Calculated properties

crystal	space group	case	experiment	functional	remark	result
NaLaRuH₆	F4̄3m, No. 216	-	-	r2SCAN+SOC	-	calculated band gap 2.6 eV
ordered Si₀.₅Ge₀.₅Se₂O₆	P1̄, No. 2	-	-	r²SCAN	-	static dielectric constant 7
Ba₂ScBiO₆	R3̄, No. 148	biaxial ε∥ = -1%, (0001) plane	-	mBEEF	-	volume 15 Å³/atom
Na₂YAsO₄	P2/m, No. 10	-	-	SevenNet-l3i5 (machine-learned potential)	-	lowest optical phonon at the zone centre (negative if imaginary) -335.1 cm⁻¹
Ag₂HfP₂	P3̄m1, No. 164	-	-	BEEF-vdW	-	formation energy -0.3 eV/atom
AuPt₃	Pmmm, No. 47	-	-	rMS-RPBEl	-	calculated band gap 0.0 eV
HgTl₂PbCl₄	C2/m, No. 12	-	-	PBEsol	-	calculated smallest direct gap 2.231 eV
Mo6RuAl	Pm-3	-	-	r²SCAN	doubtful: the average over energy may be far from the value at the Fermi level itself, and can even change the other way	density of states within about 0.2 eV of the Fermi level 1.209 states/eV per atom
Y₄CS₃	I4/mmm, No. 139	-	-	r2SCAN+SOC	-	volume 20 Å³/atom
ordered Cd₀.₆Zn₀.₄Se₀.₄Te₀.₆	Imm2, No. 44	biaxial ε∥ = +1%, (010) plane	-	LDA	-	volume 29 Å³/atom
chalcopyrite MgSiAs2	I-42d	-	-	PBEsol	-	formation energy -0.3 eV/atom
Pb₅C₄Ge	I4̄m2, No. 119	biaxial ε∥ = +1%, (001) plane	-	TPSS	-	density of states within about 0.2 eV of the Fermi level 0.139 states/eV per atom
CdAs2PbO6	R3	-	-	HSE06	-	calculated band gap 2.2 eV
Ta₂VMo₃	P4/mmm, No. 123	constrained to the Ta₂NbMo₃ lattice	-	r²SCAN	-	resistivity times mean free path, ρλ (along c) 8.137 10⁻¹⁶ Ω m²
ordered CuGaS₀.₅Te₁.₅	C2, No. 5	+2% biaxial strain parallel to (001), zero out-of-plane strain	-	r²SCAN	-	calculated smallest direct gap 0.555 eV
ordered MgSe₀.₂₅Te₀.₇₅	I4̄2m, No. 121	biaxial ε∥ = +1.6%, (001) plane	-	HSE06	-	calculated band gap 3.0 eV
BiAlO3	Cm	-	-	PBEsol	-	lowest optical phonon at the zone centre (negative if imaginary) 75.88 cm⁻¹
ordered Cs₀.₅RbNa₁.₅P	R3̄m, No. 166	-	-	MACE-MPA-0 (machine-learned potential)	-	elastic constant C44 5.97 GPa; Poisson's ratio (Hill average) 0.281; longitudinal speed of sound in a polycrystal 2.821 km/s; transverse speed of sound in a polycrystal 1.558 km/s; elastic Debye temperature 154.8 K
TeSe₂	C2, No. 5	[010] axis strained uniaxially by -1%	-	HSE06+D3	-	calculated band gap 1.6 eV
M-yttrium tantalate	-	[100] axis strained uniaxially by +3%	YTaO4 (C2/c): b = 10.922 Å (powder X-ray diffraction, on the paper's own axes); unstrained YTaO4 (phase not stated): density 7.5 g/cm³ (Nb-activated phosphor)	HSE06	-	lattice constant a 7.175 Å; lattice constant b 10.91 Å; lattice constant c 5.097 Å; density 7.485 g/cm³; mean distance to the nearest neighbour 1.958 Å; shortest distance from O to its first shell of neighbours 1.861 Å
LaSeF (lanthanum fluoride selenide)	R3̄m, No. 166	constrained to the LaSF lattice	unstrained LaSeF (P4/nmm): band gap 2.2 eV	LAK	-	calculated band gap 3.0 eV
WHfSi₂	Imm2, No. 44	-	-	HSE06	-	volume 16 Å³/atom
ordered In₀.₇₅Ga₀.₂₅Te₀.₂₅S₀.₇₅	Pm, No. 6	-	-	PBEsol	-	lowest optical phonon at the zone centre (negative if imaginary) 38.73 cm⁻¹
ZnSbP	I2₁2₁2₁, No. 24	-	-	r2SCAN+SOC	-	formation energy -0.1 eV/atom
TaMoSiC₃	P3m1, No. 156	-	-	PET-OMat-S (machine-learned potential)	-	volume 13 Å³/atom
TiC (titanium monocarbide)	P6̄m2, No. 187	-	-	GW (G₀W₀@PBEsol)	-	calculated band gap 0.0 eV
TaW₂Ge₆	C222, No. 21	-	-	r²SCAN	-	calculated band gap 0.0 eV
ZrNiCu₄	F4̄3m, No. 216	constrained to the ZrAuCu₄ lattice	-	TPSS	-	calculated band gap 0.0 eV
NiAl₂	P2₁/m, No. 11	-	-	LDA	-	density of states within about 0.2 eV of the Fermi level 0.440 states/eV per atom
CaMg₅As₄	P3̄m1, No. 164	biaxial ε∥ = -4.5%, (101̄0) plane	-	optB88-vdW	-	volume 21 Å³/atom
TaTiRu₆	P4/mmm, No. 123	-	-	r²SCAN	-	density 12.16 g/cm³; mean distance to the nearest neighbour 2.709 Å; lattice constant a 3.854 Å; lattice constant c 7.679 Å; mean distance from the Ti site to its 12 nearest neighbours 2.710 Å
Si2C	I-4m2	-	-	rSCAN	-	density of states within about 0.2 eV of the Fermi level 0.112 states/eV per atom